Calculated properties

Crystal & Symmetry & Case & Method & Remark & Result & measured \\
\hline
tetragonal Cs2MnF5 & P4/mmm, No. 123 & - & PBEsol & not the ground state & lattice parameter along the a axis 6.285 Å; lattice parameter c 4.270 Å; crystal density 4.093 g/cm³; average nearest-neighbour interatomic distance 2.206 Å & a = 6.42, c = 4.229 Å (298 K, X-ray diffraction) \\
FeGa4Al & I4/mcm & +3% uniaxial strain along [110] & PBEsol & - & lattice parameter along the a axis 6.276 Å; lattice parameter c 9.434 Å; crystal density 6.471 g/cm³; average nearest-neighbour interatomic distance 2.490 Å; distance from aluminum to the closest atom in its first coordination shell 2.358 Å; first-shell Al bond distance (max.) 2.358 Å & - \\
rutile-type RuO2 & - & -3% biaxial strain in the (001) plane & r2SCAN & - & lattice parameter along the a axis 4.349 Å; lattice parameter c 3.179 Å; crystal density 7.349 g/cm³; average nearest-neighbour interatomic distance 1.897 Å; distance from oxygen to the closest atom in its first coordination shell 1.897 Å; first-shell O bond distance (max.) 1.979 Å & unstrained RuO2 (P42/mnm): a = 4.497, c = 3.105 Å (powder); unstrained RuO2 (tetragonal, P42/mnm): density = 6.97 g/cm³ (relative density) \\
FeCo3 & Pmmn & at 5 GPa & PBEsol & - & lattice parameter along the a axis 3.918 Å; lattice constant b 4.848 Å; lattice parameter c 8.448 Å; crystal density 9.631 g/cm³; average nearest-neighbour interatomic distance 2.404 Å; distance from cobalt to the closest atom in its first coordination shell 2.403 Å & - \\
tetragonal Nb2Sn & I4/mmm, No. 139 & - & r2SCAN & - & lattice parameter along the a axis 3.550 Å; lattice parameter c 9.109 Å; crystal density 8.812 g/cm³; average nearest-neighbour interatomic distance 2.902 Å & - \\
rhombohedral ordered CdS0.6Se0.2Te0.2 & R3m, No. 160 & at 8 GPa & r2SCAN & - & lattice parameter along the a axis 3.852 Å; lattice parameter c 47.74 Å; crystal density 7.024 g/cm³; average nearest-neighbour interatomic distance 2.707 Å; distance from cadmium to the closest atom in its first coordination shell 2.665 Å; first-shell Cd bond distance (max.) 2.908 Å & - \\
rhombohedral GeSn8C & R3m, No. 160 & - & r2SCAN & - & lattice parameter along the a axis 4.379 Å; lattice parameter c 54.48 Å; crystal density 5.694 g/cm³; average nearest-neighbour interatomic distance 2.602 Å; distance from carbon to the closest atom in its first coordination shell 2.191 Å; first-shell C bond distance (max.) 2.191 Å & - \\
orthorhombic SrCa2Cr3Ni3P6 & F222, No. 22 & at 3 GPa & r2SCAN & - & lattice parameter along the a axis 5.360 Å; lattice constant b 10.96 Å; lattice parameter c 16.08 Å; crystal density 4.822 g/cm³; average nearest-neighbour interatomic distance 2.398 Å; distance from strontium to the closest atom in its first coordination shell 3.113 Å & - \\
orthorhombic Fe3Ir2PdNi6 & Pmm2, No. 25 & -2.4% biaxial strain in the (001) plane & PBEsol & - & lattice parameter along the a axis 3.501 Å; lattice constant b 3.529 Å; lattice parameter c 11.11 Å; crystal density 12.23 g/cm³; average nearest-neighbour interatomic distance 2.478 Å; distance from nickel to the closest atom in its first coordination shell 2.451 Å & - \\
orthorhombic CaNiSi2 & Cmcm, No. 63 & - & r2SCAN & - & lattice parameter along the a axis 4.084 Å; lattice constant b 16.74 Å; lattice parameter c 3.901 Å; crystal density 3.859 g/cm³; average nearest-neighbour interatomic distance 2.480 Å; minimum pair distance r_min around Ni sites 2.290 Å & - \\
monoclinic NiAg2CuO4 & P2/m, No. 10 & +1% biaxial strain in the (001) plane & r2SCAN & - & lattice parameter along the a axis 5.110 Å; lattice constant b 2.991 Å; lattice parameter c 6.382 Å; crystal density 7.149 g/cm³; average nearest-neighbour interatomic distance 1.970 Å; distance from silver to the closest atom in its first coordination shell 2.064 Å & - \\
AlB2-type ZrB2 & - & +1% uniaxial strain along [0001] & r2SCAN & - & lattice parameter along the a axis 3.161 Å; lattice parameter c 3.588 Å; crystal density 6.035 g/cm³; average nearest-neighbour interatomic distance 2.070 Å; distance from zirconium to the closest atom in its first coordination shell 2.559 Å; first-shell Zr bond distance (max.) 2.559 Å & unstrained ZrB2 (C32, P6/mmm): a = 3.18, c = 3.54 Å; unstrained ZrB2 (P6/mmm): density = 6.09 g/cm³ (X-ray density) \\
triclinic C14H4S12 & P-1, No. 2 & - & r²SCAN+D3(BJ) & - & lattice parameter along the a axis 6.159 Å; lattice constant b 6.386 Å; lattice parameter c 12.19 Å; crystal density 2.034 g/cm³; average nearest-neighbour interatomic distance 1.437 Å; distance from carbon to the closest atom in its first coordination shell 1.083 Å & - \\
PdPt3In4 & Im-3m & - & r2SCAN & - & lattice parameter along the a axis 6.557 Å; crystal density 13.56 g/cm³; average nearest-neighbour interatomic distance 2.839 Å; distance from indium to the closest atom in its first coordination shell 2.839 Å; first-shell In bond distance (max.) 2.839 Å & - \\
monoclinic Ti2NbMoSe8 & Cm, No. 8 & +1.5% biaxial strain in the (100) plane & rVV10 & - & lattice parameter along the a axis 26.14 Å; lattice constant b 3.518 Å; lattice parameter c 6.159 Å; crystal density 5.529 g/cm³; average nearest-neighbour interatomic distance 2.607 Å; distance from titanium to the closest atom in its first coordination shell 2.597 Å & - \\
orthorhombic Mn2CoSi3 & Cmmm, No. 65 & +3% uniaxial strain along [100] & r2SCAN & - & lattice parameter along the a axis 5.082 Å; lattice constant b 8.203 Å; lattice parameter c 3.922 Å; crystal density 5.142 g/cm³; average nearest-neighbour interatomic distance 2.412 Å; distance from cobalt to the closest atom in its first coordination shell 2.411 Å & - \\